Calculated properties

formula  space group  functional  volume per atom [Å^3/atom]  expt.
orthorhombic Rh3PtGa2  Pmc21, #26  DFT-r2SCAN  14  -
Ba2AuS  Pmmn  r2SCAN+rVV10  34  -
monoclinic SrP4  P21/c, #14  r2SCAN+rVV10  25  -
trigonal PbInGaF6  P312, #149  DFT-r2SCAN  18  -
Nb3GeC  Cmcm  DFT-r2SCAN  15  -
cubic NbCo4Au  F-43m, #216  DFT-r2SCAN  13  -
hexagonal La3CoIn3Si2  P-62m, #189  DFT-r2SCAN  24  -
tetragonal Sr2Pd4In3Sb  P-4m2, #115  DFT-r2SCAN  24  -
orthorhombic H2O  C2221, #20  r2SCAN+rVV10  9  volume = 8.13 Å³/atom (diffraction)
Li2InSbS4  P2/m  DFT-r2SCAN  20  -
monoclinic FePd6Zn5  C2/m, #12  DFT-r2SCAN  14  -
CaMg2  P63/mmc  DFT-r2SCAN  28  volume = 28.62 Å³/atom (diffraction)
Ca3Ag4Al4  I-43m  DFT-r2SCAN  23  -
hexagonal NaLiCO3  P-6, #174  DFT-r2SCAN  11  NaLiCO3 (P1): volume = 10.78 Å³/atom (295 K, diffraction)
orthorhombic CsB3S5  P212121, #19  DFT-r2SCAN  24  -
BaSrCa2Pd  P4/mmm  DFT-r2SCAN  42  -
Pd2Ag5Ga  Pbam  DFT-r2SCAN  16  -
CuPdO3  Cmmm  r2SCAN+U  11  -
cubic GdMgAg2  Fm-3m, #225  DFT-r2SCAN  22  -
trigonal Ir2Ga2Si  P-3m1, #164  DFT-r2SCAN  15  -
tetragonal W4Mo3  I4/mmm, #139  DFT-r2SCAN  16  -
Hf4Al3C6  P63/mmc  DFT-r2SCAN  12  -
monoclinic K2Tl2MnO6  C2/m, #12  DFT-r2SCAN  15  -
cubic UPt4Au  F-43m, #216  DFT-r2SCAN  18  -